{"compound": "NaScTe2", "space_group": "R-3m", "method": "DD-r2SCANH", "calculated energy gap [eV]": 1.57, "experiment": "band gap = 1.2 eV (powder, optical absorption)"}
{"compound": "BeTe", "space_group": "F-43m", "system": "-1.5% uniaxial strain along [001]", "method": "N12-SX", "calculated energy gap [eV]": 2.56, "experiment": "unstrained BeTe (zincblende, F-43m): band gap = 2.7 eV"}
{"compound": "Co2NiPt5", "space_group": "I4/mmm", "method": "r2SCAN", "calculated energy gap [eV]": 0.00}
{"compound": "LiFeF4", "space_group": "Cmmm", "system": "+0.8% uniaxial strain along [100]", "method": "r2SCANh", "calculated energy gap [eV]": 3.75}